Simulation summary

With GGA-PBEsol, we obtain for IrCu in P6̄m2 (remark: without LO-TO splitting) a highest Γ-point phonon frequency of 250 cm^-1.

With r²SCAN, we obtain for VWN₂ in Pmm2 (under uniaxial strain of -1.6% in the [001] direction) a longest center-to-vertex distance in the V coordination polyhedron of 2.116 Å and a mean ε_trans of 0.317 %.

With rSCAN, we obtain for Nb₆CN₂ in P3̄m1 (-3% (0001) biaxial strain) (remark: doubtful: the average over energy may be far from the value at the Fermi level itself, and can even change the other way) a DOS near E_F (about ±0.2 eV) of 0.433 states/eV per atom.

With GGA-PBEsol, we obtain for ordered W₀.₅Mo₀.₅Ge₀.₅Si₁.₅ in Cm (under uniaxial strain of +4.5% in the [100] direction) a cell volume per atom of 14.1 Å^3/atom.

With PET-MAD-S 1.6 (machine-learned potential), we obtain for ZnTe in F-43m a polycrystalline longitudinal sound velocity of 3.753 km s⁻¹, a transverse wave speed c_T in a polycrystalline solid of 2.067 km s⁻¹ and an elastic Debye temperature θ_D of 224.4 K. In experiments on it, the longitudinal speed of sound is 3.8 km/s (298 K) and the Debye temperature is 223 K.

Calculations on cubic KTaO₃ (-3% biaxial (001) strain at constant perpendicular cell length) with GGA-PBEsol (remark: without LO-TO splitting) yield a highest Γ-point phonon frequency of 654 cm^-1. Measurements on unstrained KTaO3 (Pm-3m) find a highest zone-centre phonon of 543 cm⁻¹ (powder, 300 K, infrared reflectivity).

With PET-MAD-S 1.6 (machine-learned potential), we obtain for ordered Sn₀.₇₅Ge₀.₂₅O₂ in I4̄2m (-1.2% (001) biaxial strain) a cell volume per atom of 10.7 Å^3/atom.

Calculations on ordered Sc₀.₅In₀.₅N in P4/mmm with GGA-PBE (remark: doubtful) yield a total (electronic + ionic) dielectric constant of 74.2.